formula  symmetry  system  functional  remark  result  experiment
Y$_{4}$RuNi$_{3}$  I4/mmm, #139  ordered, space group I4/mmm, 50% unlike pairs  HSE06  doubtful: it includes the strain energy of another functional's geometry  heat of formation -0.40 eV atom⁻¹  -
Sr3ZnSb2O9  P-3m1  -  HSE06  -  theoretical E$_{gap}$ 2.44 eV  -
hübnerite (MnO₄W)  -  -  PBEsol  -  electron effective mass 1.58 mₑ  -
SrO$_{2}$  Pnma, #62  (001) plane strained biaxially by -1.6%  PBEsol  -  lowest photon energy hν with α ≥ 10 μm⁻¹ 5.634 eV; 589 nm reflectivity 8.018 %; real part of the complex refractive index at 589 nm 1.790; Im(ñ) at 589 nm 0.000; real part of the complex refractive index at 193 nm 2.085; Im(ñ) at 193 nm 0.228  -
A15 Mo$_{3}$Pt  Pm$\bar{3}$n, #223  under 5 GPa pressure  PBEsol  -  DOS near E$_{F}$ (about ±0.2 eV) 0.993 states/eV per atom  -
Sr$_{4}$In$_{4}$AsP$_{3}$  Pm, #6  -  PET-OMAD-S (machine-learned potential)  -  lowest optical phonon frequency at Γ (imaginary shown as negative) 44.96 1/cm  -
Sr3Ta2ZrO9  P-3m1  -  HSE06  -  compression modulus 189 GPa  -
CuAu-type NbIr  -  -  LDA  -  cell volume per atom 15.3 Å^3/atom  volume = 15.68 Å³/atom (diffraction)
Pd$_{6}$Ag$_{2}$B  Fm$\bar{3}$m, #225  -  MACE-MPA-0 (machine-learned potential)  without LO-TO splitting  highest-frequency Γ mode without LO–TO splitting 494 1/cm  -
Ba$_{2}$GaO$_{3}$Br  P4/nmm, #129  under 3 GPa pressure  PBEsol  -  harmonic average of the effective mass of holes over crystal directions 1.988 mₑ  -
ZrS$_{3}$  Cmcm, #63  under 3 GPa pressure  rev-vdW-DF2  doubtful  electron effective mass 0.75 mₑ  -
Cu$_{6}$MgGe  Amm2, #38  -  PBEsol  -  theoretical E$_{gap}$ 0.00 eV  -
Pb$_{2}$CGe  R3m, #160  +1.5% [0001] uniaxial strain  AM05  -  DOS near E$_{F}$ (about ±0.2 eV) 0.263 states/eV per atom; mean carrier speed at the Fermi energy 5.662 10⁵ m/s  -
NiGe$_{3}$S$_{4}$  Pmmm, #47  lattice parameters set to SnGe$_{3}$S$_{4}$ values  MS2  -  DOS near E$_{F}$ (about ±0.2 eV) 0.162 states/eV per atom; spin polarisation near the Fermi level -60.61 %; maximum local spin moment 1.493 μ_B  -
Ag2Pd3Sn  C2/m  -  PBEsol  -  DOS near E$_{F}$ (about ±0.2 eV) 0.310 states/eV per atom  -
K$_{2}$CdTiO$_{4}$  I$\bar{4}$, #82  -  r2SCAN  -  shear modulus (VRH average) 12.93 GPa; Hill Young's modulus E$_{H}$ 35.45 GPa; elastic stiffness constant C$_{11}$ 107.1 GPa; elastic stiffness constant C$_{12}$ 34.88 GPa; elastic stiffness constant C$_{13}$ 45.87 GPa  -